* BiSbSTe2 [R3m]: PET-OMAD-S+D3(BJ) (machine-learned potential) volume per atom 28 Å³/atom
* CoGe2 (cobalt digermanide) [No. 164], (10-10) facet, 5.3 Å film: PBE vacuum work function 4.5 eV
* Pt5Cu3Al2 [C2/m]: PBE D(E) averaged from about 0.4 eV below to about 0.4 eV above E_F 0.489 states/eV per atom
* Pt2 S1 Se3 [No. 10]: PBE+D3(BJ) volume per atom 19 Å³/atom
* Cl1 F3 Li4 [No. 221]: PBEsol (remark: doubtful: the cell and its end members may not have kept one structure) E_mix (ref. LiF and LiCl, both Fm-3m) 158.8 meV/atom
* TiS2 (titanium disulfide) [No. 164]: PBE+D3(BJ) mean carrier speed at the Fermi energy 3.344 10⁵ m/s
* Pb5 S4 Se1 [No. 12]: r2SCAN (remark: doubtful) hole effective mass m_h* harmonically averaged over directions 0.148 m₀
* In4 P3 Sb1 [No. 215], Si substituting for Sb (SiSb), 1 in 4: PBE (remark: doubtful: it includes the strain energy of another functional's geometry) energy of substitution 1.0 eV
* Ge3Si [P3m1]: PBE0 calculated widest gap in the density of states around E_F 1.160 eV, calculated gap between the highest occupied and lowest unoccupied levels 1.160 eV
* CaBrCl (calcium bromide chloride) [No. 10]: r2SCAN unit cell dimension a 6.574 angstrom, length of lattice vector b 4.259 angstrom, c-axis lattice parameter 6.659 angstrom, D_calc 2.777 g/cm³, mean nearest-neighbour (NN) spacing 2.795 angstrom, angle β between the conventional lattice vectors a and c 94.36 degrees
* tetragonal lead titanate [No. 99], Ba substituting for Pb (BaPb), 1 in 6: PET-OMat-S+D3(BJ) (machine-learned potential) energy of substitution -4.0 eV
* Al1 Co2 Ti1 [No. 123], neutral Al on the Ti site (AlTi), 32-atom cell, from the pure elements: PBEsol formation energy E_f -0.5 eV
* C1 O6 Si2 [No. 5], Sb substituting for Si (SbSi), 12.5% Sb: PBE+D4 M_tot per cell 1 μB, maximum spin magnetic moment on a single atom 0.423 μB
* Co1 Cu1 Ni1 [No. 44], (100) facet, 3.7 Å film: EAM (force field) E_surf 2.0 J m⁻²
* B1 aluminum arsenide, (110) facet, 13.0 Å film: PBE (remark: doubtful) D(E) averaged from about 0.2 eV below to about 0.2 eV above E_F 0.298 states/eV per atom
* SrPbHfTiO6 [Pmmm]: PBE (remark: doubtful: it includes the strain energy of another functional's geometry) E_mix (ref. Sr2HfTiO6 and Pb2HfTiO6, both P4/mmm) -0.923 meV/atom
* moissanite-6H (silicon carbide), neutral Si on the C site (SiC) (site 1 of 3), 48-atom cell, C-rich: PET-OMAD-S (machine-learned potential) formation energy E_f 4.9 eV
* fcc gold, (111) facet, 21.2 Å film: PBEsol vacuum work function 5.3 eV [observed: work function = 5.6 eV (fcc, (111) face, photoyield)]
* SrEuSi2Ge2 [Imm2]: PET-OMat-S (machine-learned potential) shear modulus (VRH average) 21.48 GPa, E_Hill 56.51 GPa, Γ-point frequency of the computational cell's topmost phonon branch 365.0 cm^-1, E_mix (ref. SrEuGe4 and SrEuSi4, both I-4m2) 24.19 meV/atom, Poisson's ratio (Hill) 0.315, polycrystalline longitudinal sound velocity 3.911 km/s
* MgO (magnesium oxide), (10-10)-oriented film, about 12 Å thick, with Ni for the outermost Mg: PBEsol mean nearest-neighbour (NN) spacing 1.946 angstrom, thickness excluding van der Waals radii 9.697 angstrom, nearest-neighbor distance between a substituted site and the rest of the film 1.845 angstrom
* Bi1 In1 Ni2 [No. 31], (100) facet, 4.0 Å film: PET-OMat-S (machine-learned potential) E_surf 0.6 J m⁻²
* alpha-LiGaO2 [R-3m], (11-20) surface, 5.8 Å film: LDA E_surf 1.8 J m⁻²
* MgPb [P4/mmm], (110) surface, 10.4 Å film: PBEsol (remark: doubtful: it includes the strain energy of another functional's geometry) E_surf 0.5 J m⁻²
* HfNbS4, neutral Nb-on-Hf antisite in a sheet, under +1% of biaxial strain in its plane, 36-atom cell, from the pure elements: LDA (remark: doubtful: it includes the strain energy of another functional's geometry) formation energy E_f 1.3 eV